| Compound | Symmetry | System | Method | Remark | Result | lab value |
|---|---|---|---|---|---|---|
| MgBeSe2 | P4/nmm | - | r²SCAN+rVV10 | - | mean atomic volume 22.2 Å^3/atom | - |
| HfGeAs2 | #63 | no spin | r²SCAN+rVV10 | - | ρ 8.44 g cm⁻³; cohesive energy 4.83 eV per atom; electronic density of states at the Fermi level N(EF) 0.243 per eV per atom | - |
| Ni2Au | P-3 | - | DFT (r2SCAN) | - | mean atomic volume 13.1 Å^3/atom | - |
| beta-MnO2 | #136 | - | r²SCAN+U | - | ρ 5.21 g cm⁻³; energy relative to the most stable decomposition products -71 meV/atom | density 5.233 g/cm³ (pyrolusite) |
| Y4Mn3Co3Al2 | P-6m2 | - | DFT (r2SCAN) | - | largest atom-resolved magnetic moment 3.63 μB; saturation magnetic polarisation Js 0.03 T; abs(P(EF)) 14 %; energetic preference for ferromagnetism over the lowest-lying alternative ordering -100 meV per magnetic atom | - |
| MgAl2O4 spinel | Fd-3m | (100) surface | DFT (r2SCAN) | may be polar | γ_surf 2.47 J m⁻² | MgAl2O4 (spinel, Fd-3m): mean surface energy 1.8 J/m² (surface enthalpy, derived indirectly, oxide melt solution calorimetry) |
| Ir2WTe6 | #162 | - | r²SCAN+rVV10 | - | mean atomic volume 25.7 Å^3/atom | - |
| ZrRuP2 | #8 | - | r²SCAN+rVV10 | - | ρ 6.44 g cm⁻³; energy relative to the most stable decomposition products 238 meV/atom; cohesive energy 5.82 eV per atom; electronic density of states at the Fermi level N(EF) 0.44 per eV per atom | - |
| InS | #194 | - | r²SCAN+rVV10 | - | net magnetic moment μ 0.00 μ_B/atom | - |
| Na2SO4-II | - | - | the RPA on the volume (on PBEsol's orbitals) | - | equilibrium volume V0 within the random phase approximation (RPA) 12.38 Å^3/atom | Na2SO4 (Cmcm): volume 12.57 Å³/atom (diffraction) |
| Sr2MoO4 | #64 | u: 3.5, j: 0.35, bands: r2scan, kelvin: 600 | r²SCAN+DMFT on the frontier bands at 600 K with U = 3.5 eV and J = 0.35 eV | - | single-axis instantaneous local moment (frontier-band DMFT) 1.94 μB | - |
| SnMoO3 | #14 | - | r²SCAN+rVV10 | - | ΔEf -1.85 eV per atom | - |
| Cr15Ga | #221 | - | DFT (r2SCAN) | - | mean atomic volume 13.1 Å^3/atom | - |
| LaCr3 | #139 | - | DFT (r2SCAN) | - | ΔEf 0.05 eV per atom | - |
| Hf5TiC5 | #12 | - | PBEsol+DMFT at 600 K with a fixed double counting, paramagnetic | - | PM-state E_gap (DMFT) 0.0 eV; m*/m_band (DMFT) 1.01; Sommerfeld parameter γ per f.u. in dynamical mean-field theory (DMFT) 7.9 mJ/(mol K²); largest single-axis instantaneous local moment from dynamical mean-field theory 1.49 μB; largest long-lived local moment of the paramagnet along a single axis from dynamical mean-field theory 0.04 μB | - |
| V3Tc3MnRu | #160 | - | r²SCAN+rVV10 | - | ΔEf -0.35 eV per atom | - |
| B2 PdCu | #221 | - | DFT (r2SCAN) | - | net magnetic moment μ 0.00 μ_B/atom | - |
| InVO3 | #186 | - | r²SCAN+U | - | ΔEf -2.14 eV per atom | - |
| NbSeF2 | P-1 | - | r²SCAN+rVV10 | - | energy relative to the most stable decomposition products 38 meV/atom; electronic density of states at the Fermi level N(EF) 0.18 per eV per atom | - |
| MgGa2SnO6 | #33 | - | DFT (r2SCAN) | - | net magnetic moment μ 0.00 μ_B/atom | - |
| TbTe | #129 | - | DFT (r2SCAN) | - | ρ 8.14 g cm⁻³; electronic density of states at the Fermi level N(EF) 0.459 per eV per atom | - |
| Co6O7 | #12 | - | r²SCAN+U+rVV10 | - | mean atomic volume 10.4 Å^3/atom | - |
| AgBi2Te4 | #6 | - | r²SCAN+rVV10 | - | ΔEf -0.20 eV per atom | - |
| Fe3GaAl2 | #12 | - | DFT (r2SCAN) | - | ρ 6.30 g cm⁻³; cohesive energy 4.21 eV per atom; electronic density of states at the Fermi level N(EF) 0.21 per eV per atom | - |